First-principles data

ordered Sn0.5Ge0.5S0.25Se0.25Te0.5 [Pm, monoclinic], m/n superlattice, m = 2, n = 2 by rev-vdW-DF2 -> mean distance from Ge to its 3 nearest neighbours 2.688 Å, mean distance from Sn to its 3 nearest neighbours 2.859 Å
Al-Zn-Fe-Co compound AlZnFe2Co4 [P4/mmm, tetragonal], m/n superlattice, m = 2, n = 2 by SevenNet-0 (machine-learned potential) -> formation energy -0.2 eV/atom
germanium carbide, 2D slab, bilayer, one layer rotated by 180°, C directly above Ge by DFT (LDA) -> theoretical smallest direct gap 1.935 eV
cubic strontium zirconium trioxide by DFT-PBE -> volume 15 Å³/atom [experimental value: SrZrO3 (Pnma): volume = 13.79 Å³/atom (diffraction)]
CeLaTa2SeS [P4mm], 1 + 1 superlattice by DFT-PBE -> density of states within about 0.4 eV of the Fermi level 1.497 states/eV per atom, highest zone-centre vibration of the computed cell 261.3 cm⁻¹
Mn2CuCoSnGe [P3m1, trigonal], m/n superlattice, m = 2, n = 2 by PET-OMat-S (machine-learned potential) -> bulk modulus 94 GPa
Al3PAs2 [I-4m2] by PBE+D3 (remark: doubtful) -> electron effective mass 0.33 m_e
CdI2-type cobalt ditelluride by DFT-PBE -> theoretical band gap 0.0 eV [experimental value: CoTe2 (Pnnm): band gap = 0 eV (a metal, no gap)]
Cd2SeSO8 [Amm2], 1 + 1 superlattice by DFT-PBE -> mean distance from Se to its 4 nearest neighbours 1.676 Å
NbMoSe2S2 [P3m1], 4 + 4 superlattice by TPSS (remark: doubtful) -> density of states within about 0.4 eV of the Fermi level 0.395 states/eV per atom
alpha-manganous sulfate by DFT-PBE -> lattice constant a 5.337 Å, lattice constant b 8.200 Å, lattice constant c 6.947 Å, density 3.299 g/cm³, mean distance to the nearest neighbour 1.594 Å, mean distance from Mn to its 6 nearest neighbours 2.221 Å [experimental value: a = 5.267, b = 8.046, c = 6.848 Å (diffraction, on the paper's own axes), density = 3.47 g/cm³ (α, X-ray density, from lattice constants)]
InGaSe2, sheet, two layers, turned 180°, Se over a hollow by PBE+D3(BJ) -> lattice constant a 3.894 Å, mean distance to the nearest neighbour 2.572 Å, height between the outermost atoms 13.23 Å, spacing of the two layers' centres 8.107 Å